Simulation summary

Calculations on half-Heusler SnPtHf with HSEsol yield a calculated direct band gap of 2.47 eV. Calculations on cubic VO (at the r2SCAN+U geometry) with r²SCAN0 yield a calculated direct band gap of 5.10 eV. With HISS, we obtain for TaTl3S4 [I-43m] (using the r2SCAN-rVV10 relaxed structure) a calculated direct band gap of 3.48 eV. As measured, TaTl3S4 (I-43m) has a band gap of 2.7 eV (optical absorption edge). Calculations on AlCuTe2 [I-42d] with optB86b-vdW yield a calculated direct band gap of 1.09 eV. In the lab, it shows a band gap of 2.06 eV (chalcopyrite, 300 K). With B3LYP, we obtain for alpha′-V2NaO5 a calculated direct band gap of 1.91 eV. In experiments on V2NaO5 (Pmmn), the optical gap is 0.9 eV (single crystal, 300 K, ellipsometry). With HISS, we obtain for defect chalcopyrite HgGa2S4 [I-4] (on the r2SCAN structure) a calculated direct band gap of 3.12 eV. In the lab, HgGa2S4 (I-4) shows a smallest direct gap of 2.84 eV (thiogallate, 300 K, optical). Calculations on Li2GeO3 [Cmc21] with HSEsol yield a calculated direct band gap of 5.79 eV. In experiments on it, the optical gap is 6.0 eV. With PBE0, we obtain for Zn2PN3 [Cmc21] a calculated direct band gap of 5.71 eV.